Calculated properties

WC gives the (10-10) surface plane of wurtzite cadmium(II) selenide [P6_3mc] (d_slab = 3.7 Å) an electron affinity of 3.6 eV. In experiments on CdSe (hexagonal, P63mc), the electron affinity is 4.95 eV.

r²SCAN predicts that YB2C2 [C2/m] has a density of states within about 0.4 eV of the Fermi level of 0.166 states/eV per atom.

r²SCAN gives a neutral missing zinc atom (site 4 of 4) in ordered ZnTe0.25Se0.75 [R3m] (32 atoms per supercell) a calculated gap between filled and empty levels of 0.000 eV.

r²SCAN gives the (100) surface plane of SnSi2 [Imma] (8.1 Å film with H-terminated surfaces) a calculated smallest direct gap of 0.924 eV.

GGA-PBEsol gives the (100) surface plane of SnFeMn2 [Ama2] (d_slab = 4.2 Å) a work function of 4.5 eV.

PBE+D3(BJ) predicts that a bismuth-for-tin substitution (next to 6 Se) in ordered SnS0.5Se1.5 [P3m1] (with 12.5% bismuth) has a lattice constant a of 3.822 Å, a lattice constant c of 11.91 Å, a mean distance from the doped site to its 6 nearest neighbours of 2.834 Å and a change in volume per atom of 1.338 %.

LDA gives a sheet of Ge2SeTe [P21/m] (2 layers) an ionization potential of 4.6 eV.

r²SCAN+D3(BJ) predicts that a chlorine-for-sulfur substitution (site 4 of 5) in ordered NbS1.25Se0.75 [P3m1] (with 20% chlorine) (remark: doubtful: the average over energy may be far from the value at the Fermi level itself, and can even change the other way) has a density of states within about 0.4 eV of the Fermi level of 0.522 states/eV per atom.

r²SCAN gives the (101) surface of FeO [P42/mmc] (7.4 Å film) (remark: not the ground state; doubtful: it includes the strain energy of another functional's geometry) a surface energy of 0.3 J/m².

r²SCAN+rVV10 predicts that a sheet of Bi2Sb2Se3Te3 [Pm] (thickness 1 layer) (remark: doubtful) has an ionization potential of 5.4 eV.

MACE-MPA-0+D3(BJ) (machine-learned potential) predicts that Cu2KRbO4 [Amm2] (remark: doubtful: it relaxed to a cell whose proportions differ from the given one's by over 8%) has a formation energy of -1.1 eV per atom.

r²SCAN+D4 gives a sheet of AsPS3 [P2_1/c] (thickness 1 layer) an ionization potential of 6.1 eV.

r²SCAN predicts that a neutral interstitial hydrogen atom in GeSi2 [C2/m] (36-atom simulation cell, Si-rich chemical potentials) (remark: doubtful: it includes the strain energy of another functional's geometry) has a formation energy of 1.6 eV.

GGA-PBE predicts that a tantalum-for-niobium substitution in NbTi2CN2 [P-3m1] (with 25% tantalum) has a lattice constant a of 3.057 Å, a lattice constant c of 7.556 Å, a mean distance from the doped site to its 6 nearest neighbours of 2.172 Å and a change in volume per atom of 0.055 %.

LDA gives GaS (gallium monosulfide) [R-3m] a calculated smallest direct gap of 1.261 eV. In the lab, GaS (3-layer polytype, R-3m) shows a band gap of 2.55 eV (film, room-temperature photoluminescence).

mBJ predicts that Al4Y3LaO12 [Im-3m] has a hole mass (harmonic mean over directions) of 0.890 m_e.

PET-OMat-S (machine-learned potential) gives tetragonal zirconium(IV) oxide a volume of 12 Å³ per atom. In the lab, it shows a volume of 11.16 Å³/atom (diffraction).

GGA-PBEsol gives Nb substituting for Zr in Zr2Ir [I4/mcm] (1 in 16) a density of states within about 0.4 eV of the Fermi level of 1.120 states/eV per atom.

HSE06@PBE predicts that the (11-20) surface plane of ordered ZnSe0.5Te0.5 [P3m1] (d_slab = 4.1 Å) has a calculated smallest direct gap of 3.611 eV. In experiments on bulk ZnSe0.5Te0.5 (alloy, F-43m), the band gap is 2.12 eV.

GGA-PBEsol predicts that a germanium-for-silicon substitution in Heusler Co2MnSi (substitution level 1/8) has a density of states within about 0.4 eV of the Fermi level of 0.389 states/eV per atom, a net spin moment of the cell of 40 μB and a largest spin moment on one atom of 2.960 μB.

r²SCAN+SOC predicts that a (111) film of Tl3Th (≈11-Å-thick layer) has a work function of 3.7 eV.

r²SCAN+D3(BJ) gives a sheet of SiSSe [P3m1] (thickness 1 layer) a mean electron effective mass of 0.25 electron masses.

PW91 predicts that a neutral missing arsenic atom (site 1 of 4) in AlGa4PAs4 [P1] (relative to the pure elements, supercell of 30 atoms) (remark: doubtful: it includes the strain energy of another functional's geometry) has a formation energy of 3.6 eV.

optB86b-vdW gives a neutral missing nitrogen atom (site 3 of 3) in HfTi3CN3 [R3m] (32 atoms per supercell) a density of states within about 0.4 eV of the Fermi level of 0.380 states/eV per atom.

GGA-PBEsol gives the (11-20) surface plane of ZnSiN2 (zinc silicon nitride) [R-3m] (d_slab = 4.2 Å) a work function of 4.5 eV.

GGA-PBEsol gives wolframite-type scandium orthoniobate [P2/c] a formation energy of -3.2 eV per atom.

HSE gives the (10-10) surface plane of LiI (lithium iodide) [P6_3mc] (d_slab = 15.8 Å) a calculated band gap of 5.3 eV. When LiI (P63mc) is measured, the optical gap is 6.12 eV (film, exciton spectrum).

PBE+D3(BJ) gives the (100) surface plane of AlGa2AsSb2 [I-4m2] (d_slab = 10.7 Å) (remark: doubtful: it includes the strain energy of another functional's geometry) a surface energy of 0.6 J/m².

PBEsol+D3(BJ) gives the (001) surface plane of HT-clinoenstatite magnesium metasilicate (d_slab = 9.9 Å) (remark: doubtful: it includes the strain energy of another functional's geometry) a surface energy of 1.5 J/m².

r²SCAN gives a neutral chromium-on-hafnium antisite defect (next to 3 C and 3 N) in Hf2CrCN2 [P3m1] (relative to the pure elements, supercell of 24 atoms) (remark: doubtful: it includes the strain energy of another functional's geometry) a formation energy of 3.7 eV.

PET-MAD-S 1.6+D3(BJ) (machine-learned potential) gives the (11-20) surface plane of ordered In0.5Ga0.5P [P3m1] (d_slab = 10.0 Å) a surface energy of 0.8 J/m².

GGA-PBE predicts that a gallium-for-lead substitution (site 2 of 2) in SnPb3Se4 [R-3m] (substitution level 1/12) has a lattice constant a of 4.333 Å, a lattice constant c of 42.82 Å, a mean distance from the doped site to its 6 nearest neighbours of 3.037 Å and a change in volume per atom of -1.681 %.